Computed values

C₃H₁₀ClN₃S [#2] / r²SCAN+rVV10 / volume: 10 Å³ per atom [observed: volume 10.10 Å³/atom (293 K, diffraction)]
O₁₃Se₅Sm₂ [#14] / r²SCAN+rVV10 / volume: 15 Å³ per atom
Ba₃BiFe₂O₉ [#164] / r²SCAN+U / volume: 14 Å³ per atom
TlSb2Cl7 [P-1] / r²SCAN+rVV10 / volume: 29 Å³ per atom
Au₃InSc₂ [#164] / r²SCAN / volume: 19 Å³ per atom
USbSe4 [C2/m] / r²SCAN+rVV10 / volume: 29 Å³ per atom
ordered RhIn₀.₅Al₀.₅ [#123] / r²SCAN / volume: 15 Å³ per atom
I₈Mg₃V [#166] / r²SCAN+U+rVV10 / volume: 34 Å³ per atom
AgGaIn [#216] / r²SCAN / volume: 22 Å³ per atom
CrTa₂ [#63] / r²SCAN / volume: 16 Å³ per atom
CeCl₆H₂ [#15] / r²SCAN+rVV10 / volume: 24 Å³ per atom
LaIrCuZn [R3m] / r²SCAN / volume: 20 Å³ per atom